Simulation summary

Formula, Space group, Method, Remark, Result, experiment
Cs2CN2HCl, Pnma, HSE06 hybrid DFT, -, calculated minimum direct energy gap 5.13 eV, -
ZnAlSbSe, Cc, HSE06 hybrid DFT, -, calculated minimum direct energy gap 1.93 eV; ρ_calc 4.65 g cm⁻³; energy above the convex hull of competing phases 46 meV/atom, -
In1 Lu1 Sr1 Te3, C2/m, HSE06 hybrid DFT, -, calculated minimum direct energy gap 1.19 eV; ρ_calc 6.13 g cm⁻³; energy above the convex hull of competing phases 58 meV/atom, -
TlBiO2, Pm, HSE06 hybrid DFT, -, calculated minimum direct energy gap 2.96 eV; ρ_calc 8.33 g cm⁻³; energy above the convex hull of competing phases 34 meV/atom, -
CH3Cl, Cmc21, r2SCAN+rVV10, -, calculated minimum direct energy gap 6.13 eV, -
Ba3 Br4 O1, Amm2, r2SCAN meta-GGA, -, calculated minimum direct energy gap 3.20 eV, -
BaTeO3, R3c, HSE06 hybrid DFT, -, calculated minimum direct energy gap 4.58 eV; ρ_calc 5.76 g cm⁻³, "BaTeO3 (P21/m): smallest direct gap = 3.8 eV (powder, diffuse reflectance)"
Ba2 Ca1 F6, P-62m, HSE06 hybrid DFT, -, calculated minimum direct energy gap 8.14 eV, -
NaInSi2O6 pyroxene, -, HSE06 hybrid DFT, -, calculated minimum direct energy gap 5.81 eV, -
ZrO2, Pnma, r2SCAN meta-GGA, -, calculated minimum direct energy gap 4.71 eV, "ZrO2 (monoclinic, P21/c): smallest direct gap = 5.3 eV (electron energy loss spectroscopy)"
Nd2 O5 Se2 Ti2, I4/mmm, HSE06 hybrid DFT, 4f levels left out, calculated minimum direct energy gap 1.34 eV, -
K3SnTe3, C2/m, r2SCAN+rVV10, -, calculated minimum direct energy gap 1.58 eV, -